Calculated properties

compound, symmetry, case, method, remark, result, experiment
TiN, -, -, LDA, -, density of states within about 0.2 eV of the Fermi energy 0.425 states/eV per atom; ⟨vF⟩ 7.008 10⁵ m/s, -
GaBAsSb, "R3m, No. 160", under 5 GPa, LDA, -, density of states within about 0.2 eV of the Fermi energy 0.349 states/eV per atom; ⟨vF⟩ 9.226 10⁵ m/s, -
SrRuO3, I4/mcm, -1.6% biaxial strain in the (100) plane, GGA-PBEsol, -, density of states within about 0.2 eV of the Fermi energy 0.559 states/eV per atom; spin polarization near the Fermi level -20.02 %; largest on-site spin moment 1.139 μ_B, "unstrained SrRuO3 (Pnma): ordered moment 1.4 μB (for Ru, neutron powder diffraction)"
Co2RhRu, "Cmmm, No. 65", -, GGA-PBE, -, density of states within about 0.2 eV of the Fermi energy 1.335 states/eV per atom; ⟨vF⟩ 3.600 10⁵ m/s; spin polarization near the Fermi level -1.56 %; largest on-site spin moment 0.925 μ_B, -
GePb3, "P-4m2, No. 115", -, GGA-PBE, -, density of states within about 0.2 eV of the Fermi energy 0.323 states/eV per atom, -
NbZr5, "Pmm2, No. 25", -, GGA-PBEsol, -, density of states within about 0.2 eV of the Fermi energy 1.140 states/eV per atom, -
BiTl2Rb, "Fm-3m, No. 225", same cell size and shape as KTl2Bi, LAK, -, density of states within about 0.2 eV of the Fermi energy 0.154 states/eV per atom; ⟨vF⟩ 4.887 10⁵ m/s, -
α-Sn, Fd-3m, -, rev-vdW-DF2, -, density of states within about 0.2 eV of the Fermi energy 0.089 states/eV per atom; modulus of rigidity (Hill average) 19.62 GPa; E_Hill 49.21 GPa; elastic tensor component C11 51.88 GPa; elastic tensor component C12 24.13 GPa; elastic tensor component C44 24.74 GPa, "C11 69 GPa (gray tin, 300 K), C12 29 GPa (diamond), C44 36.2 GPa (gray tin); Sn (β, I41/amd): shear modulus 18.4 GPa (293 K), Young's modulus 50 GPa (298 K)"
GdScTe2, R-3m, -, SCAN, doubtful, density of states within about 0.2 eV of the Fermi energy 0.646 states/eV per atom; spin polarization near the Fermi level -10.24 %, -
AuTe2I, Pmma, -1% biaxial strain in the (001) plane, GGA-PBEsol, doubtful, density of states within about 0.2 eV of the Fermi energy 0.117 states/eV per atom, -
Ba2C, R-3m, -, r2SCAN+D3(BJ), doubtful, density of states within about 0.2 eV of the Fermi energy 0.986 states/eV per atom, -
CoNiCuIn, F-43m, -, GGA-PBE, doubtful, density of states within about 0.2 eV of the Fermi energy 1.111 states/eV per atom, -
Sn2CuCo, "P-6m2, No. 187", -3% [11-20] uniaxial strain, GGA-PBE, -, density of states within about 0.2 eV of the Fermi energy 0.765 states/eV per atom; strain energy per atom 3.329 meV atom⁻¹; σ_uniaxial (tensile > 0) -1.812 GPa, -
hexagonal WN, "P-6m2, No. 187", +1% [1-100] uniaxial strain, GGA-PBE, -, density of states within about 0.2 eV of the Fermi energy 0.517 states/eV per atom; ⟨vF⟩ 6.983 10⁵ m/s; strain energy per atom 1.525 meV atom⁻¹; σ_uniaxial (tensile > 0) 5.078 GPa, -
K2NiF4-type RuBa2O4, -, "+2% uniaxial deformation along [100], cell otherwise fixed", GGA-PBEsol, -, density of states within about 0.2 eV of the Fermi energy 0.599 states/eV per atom; strain energy per atom 3.145 meV atom⁻¹; σ_uniaxial (tensile > 0) 3.707 GPa, -
β1-ZnNi, "P4/mmm, No. 123", +3% [100] uniaxial strain, r²SCAN, -, density of states within about 0.2 eV of the Fermi energy 0.299 states/eV per atom, -